Within HSE06, the Mg-Ta-Os compound MgTaOs2 (No. 123) is found to have a bulk elastic modulus of 216 GPa. MgZnCdHgTe4 (No. 82) was studied in MACE-MPA-0+D3(BJ) (machine-learned potential), where its bulk elastic modulus equals 43 GPa. Within r²SCAN, MoW5Si2 (P-4m2) is found to have a bulk elastic modulus of 292 GPa. Within MACE-MPA-0 (machine-learned potential), Y5RuAg4 (P4/mmm) is found to have a bulk elastic modulus of 69 GPa. the Sr-Ag-Zn-In compound SrAgZn2In (No. 44) was studied in SevenNet-0 (machine-learned potential), where its bulk elastic modulus equals 44 GPa. Within PBEsol, ZnN6 (zinc nitride) (No. 5) is found to have a bulk elastic modulus of 17 GPa. Within r²SCAN, chalcopyrite zinc germanium diphosphide is found to have a bulk elastic modulus of 84 GPa. Experiment gives it a bulk modulus of 79 GPa (energy-dispersive x-ray diffraction in a diamond anvil cell). Within PBEsol, MnPt3Sb8 (manganese platinum antimonide) (No. 148) (remark: not the ground state) is found to have a bulk elastic modulus of 101 GPa. ZnCd5Se3S3 (Pm) was studied in PBEsol, where its bulk elastic modulus equals 59 GPa. Within PBEsol, Ti8C2N3 (No. 12) is found to have a bulk elastic modulus of 193 GPa. Within SevenNet-0 (machine-learned potential), BaReF6 (barium rhenium fluoride) (No. 166) is found to have a bulk elastic modulus of 48 GPa. Co2MoSi3 (cobalt molybdenum silicide) (No. 160) was studied in PBEsol, where its bulk elastic modulus equals 209 GPa. the Sc-Hf-Co compound ScHfCo2 (No. 123) was studied in PBEsol, where its bulk elastic modulus equals 140 GPa. Li4Ba4BiSb3 (I4mm) was studied in SevenNet-0 (machine-learned potential), where its bulk elastic modulus equals 33 GPa. CsKIn2F6 (cesium potassium indium fluoride) (No. 146) was studied in r²SCAN, where its bulk elastic modulus equals 35 GPa. Within PBEsol, AZTS (Ag2ZnSnS4) (No. 26) is found to have a bulk elastic modulus of 61 GPa.